DFT results

* BaZn3Ga [I4mm]: SOGGA average DOS within approximately ±0.4 eV of the Fermi level 0.570 states/eV per atom
* RuFeCoGa [F-43m]: r2SCAN+SOC average DOS within approximately ±0.4 eV of the Fermi level 0.593 states/eV per atom, largest atomic spin magnetic moment 3.024 Bohr magnetons, magnitude of the largest atomic orbital magnetic moment 0.055 Bohr magnetons
* Sb4Se3 [C2/m]: LAK average DOS within approximately ±0.4 eV of the Fermi level 0.111 states/eV per atom
* Ba3Cu2Fe2O5Se2 [Fmmm]: HSE06 (remark: not the ground state) average DOS within approximately ±0.4 eV of the Fermi level 0.044 states/eV per atom, spin polarization P close to the Fermi level -76.94 %, largest atomic spin magnetic moment 4.060 Bohr magnetons
* MoPt [Pmma]: r2SCAN average DOS within approximately ±0.4 eV of the Fermi level 0.622 states/eV per atom
* Heusler MnCo2Si [Fm-3m], Ga substituting for Si, 1 in 8: r2SCAN average DOS within approximately ±0.4 eV of the Fermi level 0.337 states/eV per atom, spin polarization P close to the Fermi level 77.14 %, total magnetic moment per cell 39 Bohr magnetons, largest atomic spin magnetic moment 3.150 Bohr magnetons
* Ta4SnC2As [P-6m2], neutral Ta interstitial, 32-atom cell: TASK average DOS within approximately ±0.4 eV of the Fermi level 0.322 states/eV per atom
* ScAg5 [P4/mmm], Zn substituting for Ag (next to 9 Ag and 1 Sc), 1 in 20: HSE06 average DOS within approximately ±0.4 eV of the Fermi level 0.342 states/eV per atom
* Sr2Pt3AgSn4 [P-4m2]: r2SCAN+D3(BJ) average DOS within approximately ±0.4 eV of the Fermi level 0.415 states/eV per atom
* Au2Cu4Sn3Bi3 [P3m1], Pt_Au (next to 6 Bi and 2 Cu), 1 out of 6: HSE06 average DOS within approximately ±0.4 eV of the Fermi level 0.370 states/eV per atom
* SrLaY2Co [P4/mmm]: WC average DOS within approximately ±0.4 eV of the Fermi level 1.212 states/eV per atom
* Ta5Al3 [Fmmm]: r2SCAN+rVV10+SOC average DOS within approximately ±0.4 eV of the Fermi level 0.480 states/eV per atom
* Pd3Ni7 [P-6m2]: AM05 average DOS within approximately ±0.4 eV of the Fermi level 1.636 states/eV per atom, spin polarization P close to the Fermi level -58.64 %, largest atomic spin magnetic moment 0.737 Bohr magnetons
* VRhSb [F-43m], neutral Sb-on-Rh antisite, 24-atom cell: PBEsol average DOS within approximately ±0.4 eV of the Fermi level 0.967 states/eV per atom, spin polarization P close to the Fermi level 63.20 %, total magnetic moment per cell 12 Bohr magnetons, largest atomic spin magnetic moment 1.492 Bohr magnetons
* Pd4S [P-421c]: rSCAN average DOS within approximately ±0.4 eV of the Fermi level 0.585 states/eV per atom
* Ti2Ni3Si4 [P-3m1], Zr_Ti, 1 out of 8: HSE06 average DOS within approximately ±0.4 eV of the Fermi level 0.296 states/eV per atom
* W2Mo [Cmmm], neutral V_W (next to 4 Mo and 4 W), supercell of 24 atoms: r2SCAN+rVV10 average DOS within approximately ±0.4 eV of the Fermi level 0.556 states/eV per atom
* YbCuAs2 [P4/nmm], Sn substituting for As (8-fold site), 1 in 16: AM05 average DOS within approximately ±0.4 eV of the Fermi level 0.251 states/eV per atom
* AgAl6 [I4/mmm], neutral V_Al (site 3 of 3), supercell of 35 atoms: optB88-vdW average DOS within approximately ±0.4 eV of the Fermi level 0.341 states/eV per atom
* FeSn2 [Fmmm]: HSE06 average DOS within approximately ±0.4 eV of the Fermi level 0.330 states/eV per atom, largest atomic spin magnetic moment 2.937 Bohr magnetons; vs experiment: FeSn2 (I4/mcm): ordered moment = 1.7 μB (for Fe, at 5 K)
* MgMnPt2 [P4/mmm], Mo_Mn, 1 out of 8: OFR2 (remark: not the ground state) average DOS within approximately ±0.4 eV of the Fermi level 0.409 states/eV per atom, spin polarization P close to the Fermi level 9.53 %, total magnetic moment per cell 32.5 Bohr magnetons, largest atomic spin magnetic moment 3.991 Bohr magnetons
* ScCo4Au [F-43m], neutral Au_Co, supercell of 24 atoms: r2SCAN average DOS within approximately ±0.4 eV of the Fermi level 0.900 states/eV per atom, spin polarization P close to the Fermi level -61.13 %, total magnetic moment per cell 23.21 Bohr magnetons, largest atomic spin magnetic moment 1.772 Bohr magnetons
* Sb2AsTeS [C2/m]: PBEsol+D3(BJ) average DOS within approximately ±0.4 eV of the Fermi level 0.101 states/eV per atom
* WMo4Ge10 [Fmmm]: PBEsol average DOS within approximately ±0.4 eV of the Fermi level 0.258 states/eV per atom, Voigt–Reuss–Hill shear modulus 146.4 GPa, VRH-averaged elastic modulus E 346.6 GPa, Poisson's ratio (Voigt–Reuss–Hill average) 0.184, aggregate compressional wave velocity V_P 6.258 km/s, transverse elastic wave velocity in the polycrystal 3.896 km/s
* Y2Rh3PdIn2 [P3m1]: HISS average DOS within approximately ±0.4 eV of the Fermi level 0.423 states/eV per atom
* FePd6In [P4/mmm], Mn substituting for Fe, 1 in 4: r2SCAN average DOS within approximately ±0.4 eV of the Fermi level 0.671 states/eV per atom, spin polarization P close to the Fermi level -13.61 %, total magnetic moment per cell 18.41 Bohr magnetons, largest atomic spin magnetic moment 4.206 Bohr magnetons
* Ba2Zn4In3Sn [C222]: optB88-vdW average DOS within approximately ±0.4 eV of the Fermi level 0.415 states/eV per atom
* LaYSeS [R3m], Hf substituting for Y, 1 in 7: PBEsol average DOS within approximately ±0.4 eV of the Fermi level 0.469 states/eV per atom
* TaIr [Pmma], Ca_Ta (site 1 of 2), 1 out of 12: HSE03 average DOS within approximately ±0.4 eV of the Fermi level 0.637 states/eV per atom
* MgLaSn [P63/mmc], neutral V_Mg, supercell of 36 atoms: PBEsol average DOS within approximately ±0.4 eV of the Fermi level 0.460 states/eV per atom
* Ba2Pd4As3Bi [C222]: PBEsol average DOS within approximately ±0.4 eV of the Fermi level 0.549 states/eV per atom
* ScRu2Ge2 [I4/mmm]: PBEsol average DOS within approximately ±0.4 eV of the Fermi level 0.586 states/eV per atom